Task: estimate the hybrid DFT (HSE06) result for cubic LuIr4Au (F-43m).
Answer: density of states within about 0.2 eV of the Fermi level 0.747 states/eV per atom

Q: What does hybrid DFT (HSE06) give for tetragonal ScW2Si2 (P4/mbm)?
A: The density of states within about 0.2 eV of the Fermi level is 0.452 states/eV per atom.

Q: What does DFT (PBEsol) give for Cr4Pd (Fmmm)?
A: The density of states within about 0.2 eV of the Fermi level is 1.029 states/eV per atom.

Q: What does optB88-vdW give for orthorhombic AgInGa2 (Pmm2) (constrained to the AgInSn2 lattice) (remark: doubtful)?
A: The density of states within about 0.2 eV of the Fermi level is 0.524 states/eV per atom and the mean Fermi velocity is 7.055 10⁵ m/s.

Q: What does WC give for AgGaGe5 (P4/mmm)?
A: The density of states within about 0.2 eV of the Fermi level is 0.395 states/eV per atom.

Task: estimate the DFT (r2SCAN) result for monoclinic CoPtAl5 (Cm) (constrained to the CoNiAl5 lattice).
Answer: density of states within about 0.2 eV of the Fermi level 0.323 states/eV per atom

Task: estimate the r2SCAN+rVV10 result for trigonal V6Sn2O (P-3m1) (constrained to the Ti6Sn2O lattice).
Answer: density of states within about 0.2 eV of the Fermi level 0.745 states/eV per atom

Q: What does DFT (r2SCAN) give for monoclinic AgAl6 (C2/m) (constrained to the CuAl6 lattice)?
A: The density of states within about 0.2 eV of the Fermi level is 0.363 states/eV per atom.

Task: estimate the hybrid DFT (HSE06) result for tetragonal CdSnSe2 (P4/mmm).
Answer: density of states within about 0.2 eV of the Fermi level 0.161 states/eV per atom and mean Fermi velocity 6.597 10⁵ m/s

Q: What does r2SCAN+SOC give for AgCuIn (I4mm)?
A: The density of states within about 0.2 eV of the Fermi level is 0.233 states/eV per atom and the mean Fermi velocity is 12.59 10⁵ m/s.

Q: What does AM05 give for tetragonal ZrNbAs (I4/mmm) (-0.8% (001) biaxial strain)?
A: The density of states within about 0.2 eV of the Fermi level is 0.543 states/eV per atom.

Q: What does SCAN+rVV10 give for In2PdNi (P4/mmm) (+4.5% shear strain between [001] and [100])?
A: The density of states within about 0.2 eV of the Fermi level is 0.373 states/eV per atom, the mean Fermi velocity is 8.337 10⁵ m/s, the energy relative to the unstrained cell is 7.313 meV/atom and the shear stress is 3.119 GPa.

Q: What does DFT (PBEsol) give for hexagonal WCu5 (P-62m) (constrained to the WRu5 lattice)?
A: The density of states within about 0.2 eV of the Fermi level is 0.431 states/eV per atom, the Drude plasma energy (mean over directions) is 2.604 eV, the Drude plasma energy (in the basal plane) is 2.467 eV, the resistivity times mean free path, ρλ (mean over directions) is 23.04 10⁻¹⁶ Ω m², the resistivity times mean free path, ρλ (in the basal plane) is 28.32 10⁻¹⁶ Ω m² and the resistivity times mean free path, ρλ (along c) is 16.78 10⁻¹⁶ Ω m².

Task: estimate the DFT (r2SCAN) result for tetragonal LaNiPdAs2 (I-4m2) (+1% (110) biaxial strain).
Answer: density of states within about 0.2 eV of the Fermi level 0.384 states/eV per atom, energy relative to the unstrained cell 1.655 meV/atom and mean in-plane stress, positive in tension 1.380 GPa

Q: What does DFT (r2SCAN) give for monoclinic Ba3LaO4 (C2/m) (-3% (001) biaxial strain)?
A: The density of states within about 0.2 eV of the Fermi level is 0.222 states/eV per atom, the energy relative to the unstrained cell is 18.89 meV/atom and the mean in-plane stress, positive in tension is -5.315 GPa.

Q: What does DFT (PBEsol) give for rhombohedral Pd5In (R32)?
A: The density of states within about 0.2 eV of the Fermi level is 0.858 states/eV per atom, the shear modulus (Hill average) is 53.20 GPa, the Young's modulus (Hill average) is 145.5 GPa, the elastic constant C11 is 269.4 GPa, the elastic constant C12 is 154.8 GPa and the elastic constant C13 is 127.6 GPa.

Q: What does vdW-DF-cx give for orthorhombic WInO4 (Cmmm) ((001)-plane biaxial strain: +3%, cell clamped out of plane)?
A: The density of states within about 0.2 eV of the Fermi level is 0.212 states/eV per atom, the energy relative to the unstrained cell is 25.51 meV/atom and the mean in-plane stress, positive in tension is 10.06 GPa.

Task: estimate the LDA (VWN) result for Y3LiCu2 (P4/mmm) (on the lattice of Y3PdCu2).
Answer: density of states within about 0.2 eV of the Fermi level 0.717 states/eV per atom

Task: estimate the DFT (PBEsol) result for cubic Pd2Si (Fm-3m).
Answer: density of states within about 0.2 eV of the Fermi level 0.579 states/eV per atom, mean Fermi velocity 5.594 10⁵ m/s, Drude plasma energy (mean over directions) 6.755 eV and resistivity times mean free path, ρλ (mean over directions) 8.081 10⁻¹⁶ Ω m²
When Pd2Si (P-62m) is measured, the plasma energy is 2.8 eV (Drude fit to optical constants).

Task: estimate the DFT (r2SCAN) result for tetragonal WCu2Ni (P4/mmm) (constrained to the WRu2Ni lattice).
Answer: density of states within about 0.2 eV of the Fermi level 0.662 states/eV per atom, mean Fermi velocity 3.063 10⁵ m/s, spin polarisation near the Fermi level -44.73 % and largest spin moment on one atom 1.137 μB

Q: What does AM05 give for tetragonal Al4RhNi (I4/mmm) (constrained to the Mg4RhNi lattice)?
A: The density of states within about 0.2 eV of the Fermi level is 0.469 states/eV per atom.

Q: What does DFT (r2SCAN) give for CsCl-type RhIn (Pm-3m) (-1.6% biaxial strain in the (110) plane)?
A: The density of states within about 0.2 eV of the Fermi level is 0.531 states/eV per atom, the mean Fermi velocity is 4.396 10⁵ m/s, the energy relative to the unstrained cell is 7.336 meV/atom and the mean in-plane stress, positive in tension is -4.678 GPa.

Q: What does LDA+SOC give for tetragonal Ta3Ni (P4/mmm) (remark: doubtful)?
A: The density of states within about 0.2 eV of the Fermi level is 0.990 states/eV per atom and the mean Fermi velocity is 2.819 10⁵ m/s.

Task: estimate the DFT (PBEsol) result for Pt2CdZn (P4/mmm).
Answer: density of states within about 0.2 eV of the Fermi level 0.224 states/eV per atom, mean Fermi velocity 11.15 10⁵ m/s, Drude plasma energy (mean over directions) 7.111 eV, Drude plasma energy (in the basal plane) 6.625 eV, Drude plasma energy (along c) 7.995 eV and resistivity times mean free path, ρλ (mean over directions) 11.15 10⁻¹⁶ Ω m²

Q: What does SG4 give for tetragonal Zr4Cu (I4/mmm) (constrained to the Zr4Ag lattice)?
A: The density of states within about 0.2 eV of the Fermi level is 0.932 states/eV per atom.

Task: estimate the HISS result for TaNb2 (Cmcm).
Answer: density of states within about 0.2 eV of the Fermi level 1.108 states/eV per atom

Task: estimate the OFR2 result for tetragonal TiWZn4 (P4/mmm).
Answer: density of states within about 0.2 eV of the Fermi level 0.371 states/eV per atom

Task: estimate the r2SCAN+rVV10 result for orthorhombic Ru3Zn2Si (Cmmm) (constrained to the Ru3Al2Si lattice).
Answer: density of states within about 0.2 eV of the Fermi level 0.950 states/eV per atom

Task: estimate the LAK result for cubic MgZrNi4 (F-43m).
Answer: density of states within about 0.2 eV of the Fermi level 0.633 states/eV per atom

Task: estimate the BEEF-vdW result for tetragonal NbCu2 (I4/mmm).
Answer: density of states within about 0.2 eV of the Fermi level 0.737 states/eV per atom, mean Fermi velocity 5.463 10⁵ m/s, shear modulus (Hill average) 49.87 GPa, Young's modulus (Hill average) 133.7 GPa, elastic constant C11 205.6 GPa and elastic constant C12 106.5 GPa

Task: estimate the rSCAN result for trigonal NiRhAl2 (P3m1) (constrained to the NiCuAl2 lattice).
Answer: density of states within about 0.2 eV of the Fermi level 0.561 states/eV per atom and mean Fermi velocity 4.257 10⁵ m/s

Task: estimate the DFT (LDA) result for D022 NbAl3 (I4/mmm) (uniaxial [100] strain of -1.5%).
Answer: density of states within about 0.2 eV of the Fermi level 0.155 states/eV per atom, mean Fermi velocity 3.000 10⁵ m/s, energy relative to the unstrained cell 2.448 meV/atom and uniaxial stress, positive in tension -3.382 GPa